DFT results

## trigonal LuAuTe₂ (No. 164)
r²SCAN+rVV10 results
formation energy: -0.83 eV/atom

## cubic Cs₂NaLuI₆ (No. 225)
G0W0@r²SCAN (with r²SCAN's spin-orbit coupling added) results
computed least direct gap by G0W0 with spin-orbit coupling: 5.52 eV
computed excess of the least direct gap over the band gap by G0W0 with spin-orbit coupling: 0.00 eV

## hexagonal CsK₂Au₅ (No. 194)
r²SCAN results
density: 9.43 g/cm³
energy above competing phases: 44 meV/atom
cohesive energy: 2.74 eV/atom
states at Fermi level: 0.36 per eV per atom

## hexagonal Ba₃Fe₂ReO₉ (No. 194)
r²SCAN results
formation energy: -2.37 eV/atom

## BaP2O6 (I-42d)
r²SCAN results
formation energy: -2.69 eV/atom

## orthorhombic MgF₂ (No. 62), NSP calculation
r²SCAN+U results
density: 2.97 g/cm³
experimental value: MgF2 (sellaite, P42/mnm): density 3.18 g/cm³

## Te2SO7 (Pmn21)
r²SCAN+D4 results
net magnetic moment: 0.00 μB/atom

## hexagonal Gd₂Pb (No. 194)
GGA-PBE results
volume: 29.6 Å³/atom

## tetragonal EuRh₂Cd₂ (No. 139)
r²SCAN results
bulk modulus: 89 GPa

## triclinic NaZnNiF₆ (No. 1)
r²SCAN+U results
volume: 11.9 Å³/atom

## rocksalt LaP (No. 225)
BEEF-vdW results
density: 5.05 g/cm³
experimental value: density 5.18 g/cm³ (cubic, theoretical density)

## orthorhombic Ba₄P₂O (No. 64)
HSE results
computed least direct gap: 1.62 eV

## tetragonal Sc₂BC₂ (No. 139)
r²SCAN+rVV10 results
shear modulus: 79 GPa
Young's modulus: 202 GPa

## orthorhombic Na₃Cu₂SiP₃ (No. 59)
r²SCAN+rVV10 results
volume: 17.3 Å³/atom

## tetragonal Rb₂HgSnTe₄ (No. 121)
HSEsol results
formation energy: -0.67 eV/atom

## monoclinic NaNb₃O₆ (No. 12)
r²SCAN results
density: 4.74 g/cm³
energy above competing phases: 241 meV/atom
cohesive energy: 6.21 eV/atom

## trigonal KSnSbI₆ (No. 149)
r²SCAN+rVV10 results
formation energy: -0.68 eV/atom

## orthorhombic Cs₂NiP₂ (No. 63)
HSE results
computed band gap: 1.63 eV

## orthorhombic TiMoB (No. 63)
r²SCAN results
formation energy: -0.63 eV/atom

## Cs3Na2ZrAs3 (C2/m)
GGA-PBE results
formation energy: -0.63 eV/atom

## fergusonite YNbO₄
G0W0@r²SCAN results
computed excess of the least direct gap over the band gap by G0W0, before the exciton: 0.13 eV

## tetragonal V₅Mn₄Cu (No. 123)
r²SCAN results
formation energy: -0.11 eV/atom

## KLiHgCl4 (Ama2)
r²SCAN+rVV10 results
density: 3.49 g/cm³
energy above competing phases: 35 meV/atom
cohesive energy: 2.83 eV/atom

## trigonal Tl₂Bi₂SnSe₆ (No. 162)
r²SCAN results
volume: 31.1 Å³/atom

## Co2FeAl (Fm-3m)
GGA-PBE results
largest atomic moment: 2.76 μB
magnetisation: 1.26 T
size of the spin polarisation at Fermi level: 83 %
lead of parallel spins over the best other order: 145 meV per magnetic atom
experimental value: saturation magnetisation 1.23 T (bulk); CoFe0.5Al0.5 (Pm-3m): ordered moment 2.68 μB (film, 10 nm, for Fe, 300 K, XMCD sum rules)

## rhombohedral CsK₂RhF₆ (No. 160)
r²SCAN results
density: 3.92 g/cm³
cohesive energy: 3.94 eV/atom

## rhombohedral CsVF₃ (No. 166)
r²SCAN+rVV10 results
largest atomic moment: 2.27 μB
magnetisation: 0.00 T
lead of parallel spins over the best other order: -82 meV per magnetic atom

## orthorhombic CoBeSi (No. 63)
r²SCAN results
formation energy: -0.29 eV/atom

## orthorhombic ScTiFe₂Si₂ (No. 31)
GGA-PBE results
volume: 13.9 Å³/atom

## monoclinic FeNbI₆ (No. 5)
r²SCAN+U results
remark: the magnetic order is undecided
largest atomic moment: 3.60 μB
magnetisation: 0.11 T
lead of parallel spins over the best other order: -8 meV per magnetic atom

## cubic Rb₂Pb₂S₃ (No. 199)
r²SCAN+rVV10 results
density: 4.58 g/cm³
energy above competing phases: 40 meV/atom
cohesive energy: 3.36 eV/atom

## tetragonal MgMn₂P₂ (No. 99)
r²SCAN+rVV10 results
net magnetic moment: 0.00 μB/atom